First-principles data

## MoSSe in No. 187, (0001)-plane biaxial strain: -0.8%
HSE06@PBE results
calculated smallest valence-to-conduction band gap at the same k-point: 1.592 eV

## ordered Hg$_{0.5}$Zn$_{0.5}$Se$_{0.5}$Te$_{0.5}$ in No. 160, uniaxial [0001] strain of -2%
PW91 results
remark: doubtful: the gap is so narrow that the bands may be crossed or inverted
calculated smallest valence-to-conduction band gap at the same k-point: 0.041 eV

## RbAgO in No. 139
r2SCAN results
calculated smallest valence-to-conduction band gap at the same k-point: 1.702 eV

## Ba$_3$SrTa$_2$O$_9$ in No. 164, (11$\bar{2}$0)-plane biaxial strain: -1%
HSE06@PBE results
calculated smallest valence-to-conduction band gap at the same k-point: 5.302 eV

## willemite-II Si$_3$N$_4$ in No. 220
HSE06@PBE results
calculated smallest valence-to-conduction band gap at the same k-point: 5.734 eV
expt.: Si3N4 (c (cubic), Fd-3m): band gap 4.8 eV

## In2AlAs3 in P3m1, -2% uniaxial strain along [1-100]
PBEsol results
remark: doubtful: the gap is so narrow that the bands may be crossed or inverted
calculated smallest valence-to-conduction band gap at the same k-point: 0.130 eV

## Sc$_2$Ge$_2$S$_5$ in No. 164
rev-vdW-DF2 results
calculated smallest valence-to-conduction band gap at the same k-point: 0.944 eV

## Pb2HfSnO6 in Fm-3m
revPBE results
calculated smallest valence-to-conduction band gap at the same k-point: 2.420 eV

## ordered Na$_2$S$_{0.5}$Se$_{0.5}$ in No. 123, (001)-plane biaxial strain: -2%
AM05 results
calculated smallest valence-to-conduction band gap at the same k-point: 2.350 eV

## Hf2ZrS6 in C2/m, +1% biaxial strain in the (001) plane, other dimensions held
HSE06@PBE results
calculated smallest valence-to-conduction band gap at the same k-point: 1.976 eV

## HfO$_2$ in No. 137, (110)-plane biaxial strain: -2%
GW (G0W0 from PBE) results
calculated smallest valence-to-conduction band gap at the same k-point: 6.226 eV
expt.: unstrained HfO2 (monoclinic, P21/c): smallest direct gap 5.61 eV (powder, 300 K, diffuse reflectance)

## Na$_3$CuI$_4$ in No. 166, under 2 GPa
PBE results
calculated smallest valence-to-conduction band gap at the same k-point: 1.972 eV

## ordered Sn$_{0.75}$Si$_{0.25}$O$_2$ in No. 71
HSEsol results
calculated smallest valence-to-conduction band gap at the same k-point: 2.873 eV

## KO$_4$I in No. 88
r2SCAN results
calculated smallest valence-to-conduction band gap at the same k-point: 2.956 eV

## CsCl-type TlBr in No. 221
PBE0 results
calculated smallest valence-to-conduction band gap at the same k-point: 2.931 eV
expt.: smallest direct gap 3.02 eV

## LiAgF$_4$ in No. 14, +4.5% axial strain along [100] at fixed cross-section
PBE0@PBE results
calculated smallest valence-to-conduction band gap at the same k-point: 4.562 eV

## cubic LaAlO$_3$ in No. 221
PBEsol+D3 results
calculated smallest valence-to-conduction band gap at the same k-point: 3.538 eV
expt.: LaAlO3 (R-3c): band gap 5.6 eV (single crystal, optical measurement)

## HfZrS3Se in P3m1
PBE0@PBE results
calculated smallest valence-to-conduction band gap at the same k-point: 2.789 eV

## ordered Mg$_{0.25}$Zn$_{0.75}$O in No. 6, (010)-plane biaxial strain: +1.5%
PBEsol+D3 results
calculated smallest valence-to-conduction band gap at the same k-point: 1.160 eV
expt.: Mg0.25Zn0.75O (alloy, P63mc): band gap 3.83 eV (film, optical absorption)

## LiAuI$_4$ in No. 14
HSE06@PBE results
calculated smallest valence-to-conduction band gap at the same k-point: 1.164 eV

## ZnSnO$_2$ in No. 99
PBE0@PBE results
calculated smallest valence-to-conduction band gap at the same k-point: 3.195 eV

## θ-Al2O3 in C2/m, -0.5% uniaxial strain along [010]
PBE0 results
calculated smallest valence-to-conduction band gap at the same k-point: 7.340 eV
expt.: unstrained Al2O3 (sapphire, R-3c): band gap 9.0 eV (300 K)

## cubic PbHfO$_3$
HSE06 results
calculated smallest valence-to-conduction band gap at the same k-point: 3.490 eV
expt.: PbHfO3 (perovskite, Pbam): band gap 3.4 eV (optical measurement)

## FeScO$_3$ in No. 155, under 4 GPa
HSE06 results
calculated smallest valence-to-conduction band gap at the same k-point: 4.066 eV
highest spin moment of any atom: 3.939 μ_B
expt.: FeScO3 (R3c) at ambient pressure: ordered moment 3.71 μB (for Fe, roughly, at 5 K)